DFT results

wurtzite cadmium(II) telluride
functional: Stillinger-Weber (force field)
remark: without LO-TO splitting
highest optical phonon frequency at Γ: 204 cm^-1
measured: CdTe (F-43m): highest zone-centre phonon 141 cm⁻¹ (Raman scattering)

copper zinc oxide (CuZn2O3) [Cm, no. 8]
functional: SevenNet-0 (machine-learned potential)
remark: without LO-TO splitting
highest optical phonon frequency at Γ: 499 cm^-1

AuZn3 [Pm-3m]
functional: DFT-PBEsol
remark: without LO-TO splitting
highest optical phonon frequency at Γ: 179 cm^-1

cesium tin sulfide (Cs4SnS4) [P-43m, no. 215]
functional: PET-MAD-S 1.6 (machine-learned potential)
remark: without LO-TO splitting
highest optical phonon frequency at Γ: 318 cm^-1

ZrHf2Ge2O10 [R3m, no. 160]
functional: PET-OMat-S (machine-learned potential)
remark: without LO-TO splitting
highest optical phonon frequency at Γ: 597 cm^-1

w-aluminium nitride
functional: r2SCAN+rVV10
remark: without LO-TO splitting
highest optical phonon frequency at Γ: 747 cm^-1
measured: AlN (F-43m): highest zone-centre phonon 646 cm⁻¹ (film, infrared spectroscopic ellipsometry)

palladium vanadium silicide (Pd4VSi) [Pmmn, no. 59]
functional: MACE-MPA-0 (machine-learned potential)
remark: not the ground state; without LO-TO splitting
highest optical phonon frequency at Γ: 282 cm^-1

Th-Pd compound Th2Pd [I4/mcm, no. 140]
functional: DFT-r2SCAN
remark: without LO-TO splitting
highest optical phonon frequency at Γ: 134 cm^-1

Ce2RuFeSi2 [P-4m2]
functional: PET-OMat-S (machine-learned potential)
remark: without LO-TO splitting
highest optical phonon frequency at Γ: 375 cm^-1

hieratite (KSF)
functional: DFT-r2SCAN
remark: without LO-TO splitting
highest optical phonon frequency at Γ: 733 cm^-1
measured: highest zone-centre phonon 722 cm⁻¹ (cubic, powder, infrared and INS)

LiBiO3 (lithium bismuthate) [R-3, no. 148]
functional: DFT-PBEsol
remark: without LO-TO splitting
highest optical phonon frequency at Γ: 542 cm^-1

sodium aluminum silicide (NaAlSi) [P4/nmm, no. 129]
functional: vdW-DF-cx
remark: without LO-TO splitting
highest optical phonon frequency at Γ: 398 cm^-1

2H-stannic sulfide
functional: PBE+D3(BJ)
remark: without LO-TO splitting
highest optical phonon frequency at Γ: 333 cm^-1
measured: highest zone-centre phonon 339 cm⁻¹ (single crystal, room-temperature far-infrared reflectivity)

rhombohedral double perovskite TaBiBa2O6
functional: MACE-MPA-0+D3(BJ) (machine-learned potential)
remark: without LO-TO splitting
highest optical phonon frequency at Γ: 742 cm^-1

scandium indium yttrium nitride (Sc2InYN4) [P4/mmm, no. 123]
functional: DFT-PBEsol
remark: without LO-TO splitting
highest optical phonon frequency at Γ: 622 cm^-1

lithium lutetium aluminum selenide (LiLu4AlSe8) [F-43m, no. 216]
functional: PET-MAD-S 1.6 (machine-learned potential)
remark: without LO-TO splitting
highest optical phonon frequency at Γ: 328 cm^-1

potassium tantalum bismuth oxide (K2TaBiO6) [P4/mmm, no. 123]
functional: PET-OMat-S (machine-learned potential)
remark: without LO-TO splitting
highest optical phonon frequency at Γ: 684 cm^-1

Cd3Se2Te [Cmc21, no. 36], -3.6% axial strain along [100] at fixed cross-section
functional: DFT-PBEsol
remark: without LO-TO splitting
highest optical phonon frequency at Γ: 200 cm^-1

GaIn3PSb3 [Pmm2, no. 25]
functional: PET-MAD-S 1.6 (machine-learned potential)
remark: without LO-TO splitting
highest optical phonon frequency at Γ: 288 cm^-1

InAlPSb [R3m], +2% uniaxial strain along [11-20]
functional: MACE-MPA-0+D3(BJ) (machine-learned potential)
remark: without LO-TO splitting
highest optical phonon frequency at Γ: 425 cm^-1

HfTiCN [P4/mmm, no. 123], +0.8% axial strain in the [001] direction
functional: DFT-PBEsol
remark: without LO-TO splitting
highest optical phonon frequency at Γ: 621 cm^-1

4H-carborundum
functional: DFT-PBEsol
remark: without LO-TO splitting
highest optical phonon frequency at Γ: 906 cm^-1
measured: SiC (3-layer polytype, F-43m): highest zone-centre phonon 795 cm⁻¹ (Raman)

Pd6InBBi [P-6, no. 174]
functional: SevenNet-l3i5 (machine-learned potential)
remark: without LO-TO splitting
highest optical phonon frequency at Γ: 396 cm^-1

Al2NP [P3m1, no. 156]
functional: DFT (LDA)
remark: without LO-TO splitting
highest optical phonon frequency at Γ: 650 cm^-1

Sc3In2N5 [R-3m], +1.5% biaxial strain in the (0001) plane
functional: MACE-MPA-0+D3(BJ) (machine-learned potential)
remark: without LO-TO splitting
highest optical phonon frequency at Γ: 552 cm^-1

WSSe, freestanding sheet, in-plane εxx = εyy = +1.2%
functional: DFT-r2SCAN
remark: without LO-TO splitting
highest optical phonon frequency at Γ: 414 cm^-1

GeSe (germanium(II) selenide), freestanding sheet
functional: DFT-r2SCAN
remark: without LO-TO splitting
highest optical phonon frequency at Γ: 286 cm^-1

NbP (niobium monophosphide) [I41md, no. 109], -3% axial strain in the [110] direction
functional: DFT-r2SCAN
remark: without LO-TO splitting
highest optical phonon frequency at Γ: 393 cm^-1
measured: unstrained NbP (non-centrosymmetric body-centred tetragonal (NbAs type), I41md): highest zone-centre phonon 389.2 cm⁻¹ (single crystal, 300 K, polarized micro-Raman)

niobium tungsten carbide (NbWC) [P3m1, no. 156]
functional: PET-OMAD-S (machine-learned potential)
remark: without LO-TO splitting
highest optical phonon frequency at Γ: 643 cm^-1

Ta2O5 (ditantalum pentoxide) [C2/m, no. 12]
functional: DFT-PBEsol
remark: doubtful: it relaxed to a cell whose proportions differ from the given one's by over 8%; without LO-TO splitting
highest optical phonon frequency at Γ: 999 cm^-1

B2 PdCu [Pm-3m]
functional: DFT-PBE
remark: without LO-TO splitting
highest optical phonon frequency at Γ: 209 cm^-1

iridium vanadium niobium oxide (IrV2NbO8) [C2/m, no. 12]
functional: PET-OMat-S (machine-learned potential)
remark: without LO-TO splitting
highest optical phonon frequency at Γ: 704 cm^-1